formula & symmetry & functional & result & experimental value \\
\hline
hexagonal Zn5Sr & No. 191 & PW91 & average DOS within approximately ±0.2 eV of the Fermi level 0.376 states/eV per atom & - \\
tetragonal PbSi2N4 & No. 122 & GFN1-xTB (tight binding) & bulk modulus B 135 GPa & - \\
monoclinic ZnNTe3 & No. 12 & vdW-DF-cx & average DOS within approximately ±0.2 eV of the Fermi level 0.511 states/eV per atom & - \\
NaCl-type lanthanum nitride & - & r²SCAN & mean atomic volume 18.6 Å³/atom & volume 18.50 Å³/atom (diffraction) \\